Compound	Space group	Case	Functional	Remark	Result	expt.
triclinic Ga2Si2O7	P-1, triclinic	-	HSE06	-	calculated band gap E_g 5.8 eV	-
rhombohedral NiPdF6	R-3, rhombohedral	-	r2SCAN+U	without scattering by spins	κ_L along a at room temperature (BTE, r2SCAN+U) 11.11 W/(m·K); lattice thermal conductivity along the b axis at room temperature (BTE, r2SCAN+U) 11.11 W/(m·K); c-axis lattice thermal conductivity at room temperature from the Boltzmann transport equation with r2SCAN+U 15.81 W/(m·K); largest eigenvalue of κ_lat (r2SCAN+U, phonon BTE, T = 300 K) 15.81 W/(m·K); average lattice thermal conductivity of the isotopically pure crystal at room temperature (BTE, r2SCAN+U) 12.78 W/(m·K)	-
thiospinel MnSc2S4	-	-	r2SCAN	-	volume 21 Å³/atom	volume 21.30 Å³/atom (diffraction)
monoclinic Al2VO5	C2/c, monoclinic	-	r2SCAN+U	-	crystal density 4.18 g/cm3; E_compound − E_competing phases 35 meV atom⁻¹	-
Zr6ON	P-31c	-	r2SCAN	-	Allen-Dynes logarithmic average frequency ω_ln calculated with the r2SCAN functional 21.1 meV; λ⟨ω²⟩ (r2SCAN) 205 meV²	-
Ga4GeSb2Se	I-42m	temperature: 300, carriers: holes, doping: 19	strained cells' stresses (r2SCAN+rVV10)	-	longitudinal elastic constant supplied to AMSET 104 GPa	-
tetragonal Ag2BeGeO4	I-4, tetragonal	-	HSE06	-	E_form -1.4 eV per atom	-
tetragonal Al4GeSb2Te	I-42m, tetragonal	-	r2SCAN+rVV10	-	phononic thermal conductivity κ_ph parallel to the crystallographic a axis at room temperature from the BTE at the r2SCAN level 28.81 W/(m·K); lattice thermal conductivity along the b axis at room temperature (BTE, r2SCAN) 28.81 W/(m·K); c-axis κ_lat at room temperature from first-principles Boltzmann transport (r²SCAN) 27.05 W/(m·K); thermal-conductivity-weighted median phonon mean free path at room temperature from r2SCAN BTE calculations 329.2 nm; average lattice thermal conductivity κ_L at room temperature without isotope scattering (Boltzmann transport equation, r2SCAN) 29.41 W/(m·K); r2SCAN BTE 4ph share of heat-carrying phonon scattering at room temperature 11.5 %	-